DFT results

DFT-LDA run on MgTe(010) slab [No. 59], 7.0 Å thick layer finished: theoretical smallest direct gap = 2.223 eV; vs experiment: bulk MgTe (F-43m): band gap = 3.6 eV
HSE run on Mg3NiPd2Ga3 [No. 189] (remark: doubtful: it includes the strain energy of another functional's geometry) finished: formation energy = -0.6 eV/atom
MACE-MPA-0 (machine-learned potential) run on H-type La2Si2O7, Y replacing La (site 1 of 4), 1 of 8 replaced finished: substitution energy = 0.5 eV
PET-OMAD-S (machine-learned potential) run on Be4B [P4/nmm], (100) surface, 6.7 Å film finished: surface energy = 2.0 J/m2
PET-OMat-S (machine-learned potential) run on AuInSTe [Cm] finished: volume = 30 Å³/atom
DFT-LDA run on Au2Ag3Zn6(100) slab [No. 12], 18.7 Å thick layer finished: density of states within about 0.2 eV of the Fermi level = 0.292 states/eV per atom
HSE03 run on GdOCl(100) slab [No. 129], 7.8 Å thick layer finished: net magnetic moment = 2.3 μB/atom
PBEsol+U run on Fe2BiSbO8 [No. 71] (remark: not the ground state) finished: net magnetic moment = 0.8 μB/atom
DFT-LDA run on Ti7MoCN3 [No. 8], neutral missing Ti atom (site 6 of 7), 36 atoms per supercell, pure elements as reference (remark: doubtful: it includes the strain energy of another functional's geometry) finished: formation energy = 4.8 eV
GGA-PBEsol run on ordered Sn0.25Si0.75O2 [No. 143] (remark: doubtful: the cell and its end members may not have kept one structure) finished: energy of mixing from SiO2 and SnO2 in the P6322 structure = 6.966 meV/atom
r2SCAN+SOC run on TaZn8(100) slab [No. 139], 4.1 Å thick layer finished: work function = 4.3 eV
r²SCAN run on PdB11Si4 [No. 1], intermediate pair finished: theoretical gap between filled and empty levels = 0.000 eV
r²SCAN run on V3SnO8 [No. 1], Ga replacing vanadium (site 3 of 3), 1 of 9 replaced finished: net spin moment of the cell = 7 μB, largest spin moment on one atom = 1.153 μB
SevenNet-l3i5 (machine-learned potential) run on MgZnGeSi2O8 [Cm] finished: formation energy = -2.2 eV/atom
r²SCAN run on CoCuAl3 [No. 160], Pb replacing Al (next to 3 Co), 1 of 21 replaced finished: density of states within about 0.4 eV of the Fermi level = 0.434 states/eV per atom, spin polarisation near the Fermi level = -27.42 %, net spin moment of the cell = 10.16 μB, largest spin moment on one atom = 1.707 μB
r2SCAN+rVV10 run on Sr3BeN2O [No. 123] finished: volume = 17 Å³/atom
GGA-PBEsol run on Co7Ge3Si [P3m1], Fe substituting for Co (next to 6 Co, 2 Ge and 3 Si), 1 in 21 finished: density of states within about 0.4 eV of the Fermi level = 1.125 states/eV per atom, spin polarisation near the Fermi level = -26.87 %, net spin moment of the cell = 9.726 μB, largest spin moment on one atom = 1.630 μB
r2SCAN+SOC run on La8Al2Ge [C2/m], (010) surface, 7.8 Å film finished: work function = 3.1 eV
GGA-PBEsol run on FeCoSi, (010)-oriented film, ≈7 Å thick, Co → Rh substitution at the outermost Co sites finished: net magnetic moment = 0.9 μB/atom
HSE run on LaFe3B4O12 [No. 155] (remark: not the ground state) finished: theoretical widest gap near the Fermi level = 3.558 eV, theoretical gap between filled and empty levels = 3.558 eV, largest spin moment on one atom = 4.208 μB
PBEsol+D3 run on Na3Li2SbO5 [No. 8] (remark: doubtful: it includes the strain energy of another functional's geometry) finished: formation energy = -1.7 eV/atom
r²SCAN run on BiGaO3 [Pmc21], Mg substituting for Bi, 1 in 6 finished: substitution energy = -1.2 eV
HISS run on Y2ScGa6(10-10) slab [No. 191], 6.3 Å thick layer (remark: doubtful: it includes the strain energy of another functional's geometry) finished: surface energy = 1.3 J/m2
GGA-PBEsol run on Ca2Pt3Sn [No. 166], Al replacing Pt, 1 of 12 replaced finished: density of states within about 0.4 eV of the Fermi level = 0.457 states/eV per atom
SevenNet-l3i5 (machine-learned potential) run on HfZr2TiS4O4 [C2] (remark: doubtful: the cell and its end members may not have kept one structure) finished: energy of mixing from HfZr2TiO8 and HfZr2TiS8 in the C222 structure = 181.3 meV/atom
r²SCAN run on In2Ga2Al3N7 [No. 8], neutral antisite Al on the In sublattice (site 1 of 2), 28 atoms per supercell, pure elements as reference finished: formation energy = -3.2 eV
PET-MAD-S 1.6 (machine-learned potential) run on ScZnSn(100) slab [No. 62], 13.3 Å thick layer finished: surface energy = 1.4 J/m2
HSE run on Sc2Ni2BiSb [R3m] finished: theoretical widest gap near the Fermi level = 0.328 eV, theoretical gap between filled and empty levels = 0.328 eV
r²SCAN run on Mg2MoInO6 [R3] finished: largest spin moment on one atom = 0.622 μB
r2SCAN0 run on Ag3AsS4 [No. 31] (remark: doubtful) finished: theoretical widest gap near the Fermi level = 2.668 eV
r²SCAN run on Ca2Ni4InSb3 [No. 115], neutral antisite Sb on the Ni sublattice (site 2 of 3), 30 atoms per supercell, pure elements as reference finished: formation energy = 1.9 eV
r2SCAN+rVV10 run on Sc6IrCo5 [Cmmm], (010) surface, 6.6 Å film finished: work function = 4.2 eV